DFT results

According to HSE06@PBE, YAlN2 (P3m1) (+3% biaxial strain in the (0001) plane) has a theoretical E_gap of 2.78 eV.
At the DFT-PBEsol level, tetragonal Mo3 W1 (No. 123) (lattice fixed to that of NbMo3) shows a theoretical E_gap of 0.00 eV.
According to GFN1-xTB (tight binding), hexagonal B1 N1 (No. 187) (initial symmetry P-6m2) has a theoretical E_gap of 3.97 eV. In the lab, it shows an optical gap of 6.04 eV (deep-UV cryogenic micro-photoluminescence of the exciton).
According to RPBE, hexagonal Mo1 N2 Ta1 (No. 194) has a theoretical E_gap of 0.00 eV.
At the HSE06@PBE level, tetragonal Se1 Te1 Zn2 (No. 115) shows a theoretical E_gap of 1.87 eV. In experiments on ZnSe0.5Te0.5 (alloy, F-43m), the band gap is 2.12 eV.
At the BLYP level, ZnPt (P-6m2) shows a theoretical E_gap of 0.00 eV.
According to DFT-PBEsol, hcp Cd (-0.8% axial strain in the [0001] direction) has a theoretical E_gap of 0.00 eV. Experiment gives unstrained Cd (P63/mmc) a band gap of 0 eV (a metal, no gap).
At the GW (G0W0 from PBE) level, InAl2N3 (P3m1) shows a theoretical E_gap of 2.22 eV.
At the DFT-PBE level, antifluorite Be2C ((001)-plane biaxial strain: +1.5%) shows a theoretical E_gap of 0.93 eV.
According to PBE0@PBE, orthorhombic Al1 As3 Ga2 (No. 44) has a theoretical E_gap of 2.32 eV.
According to GW (G0W0 from PBE), cubic BAs (F-43m) (+2.4% biaxial strain in the (110) plane, other dimensions held) has a theoretical E_gap of 1.64 eV. In experiments on unstrained BAs (zincblende, F-43m), the band gap is 1.82 eV.
At the PBE+D3 level, tetragonal C1 Ge2 Si1 (No. 115) (-3% [001] uniaxial strain, lateral dimensions fixed) shows a theoretical E_gap of 0.00 eV.
At the B3LYP level, cubic Mg2 Si1 (No. 225) (-2.25% biaxial strain in (001), no Poisson relaxation) shows a theoretical E_gap of 1.21 eV. In the lab, unstrained Mg2 Si1 (Fm-3m) shows a band gap of 0.77 eV (extrapolated to 0 K).
According to PBE+SOC, trigonal C3 Ta1 Ti2 (No. 164) has a theoretical E_gap of 0.00 eV.
According to PBEsol+SOC, Pd (at a pressure of 2 GPa) has a theoretical E_gap of 0.00 eV. Experimentally, Pd (Fm-3m) at ambient pressure has a band gap of 0 eV (a metal, no gap).
According to HSEsol, zinc-blende SnC (F-43m) has a theoretical E_gap of 1.63 eV.
At the HSE06@PBE level, wurtzite ZnS (P63mc) (-2% uniaxial strain along [0001]) shows a theoretical E_gap of 3.54 eV. When unstrained ZnS (2H, P63mc) is measured, the band gap is 3.89 eV.
At the PBEsol0 level, Ge3Si (P3m1) (-3% biaxial strain in the (0001) plane) shows a theoretical E_gap of 1.06 eV.
According to HSE06+D3(BJ), trigonal Mg2 N2 Sr1 (No. 164) ((0001)-plane biaxial strain: +1.6%) has a theoretical E_gap of 2.83 eV.
According to B3LYP, O1 Zn1 has a theoretical E_gap of 2.89 eV. When O1 Zn1 (P63mc) is measured, the band gap is 3.4 eV (0 K).
According to AM05, trigonal C2 Pt1 Rb2 (No. 164) has a theoretical E_gap of 1.08 eV.
At the DFT-PBEsol level, trigonal Ga1 In1 N3 Sc1 (No. 156) shows a theoretical E_gap of 1.54 eV.
According to DFT-PBE, rhombohedral Al1 Ga1 N2 (No. 166) ((11-20)-plane biaxial strain: +2%) has a theoretical E_gap of 1.93 eV.
According to DFT-PBEsol, KAuTe (P63/mmc) has a theoretical E_gap of 0.00 eV.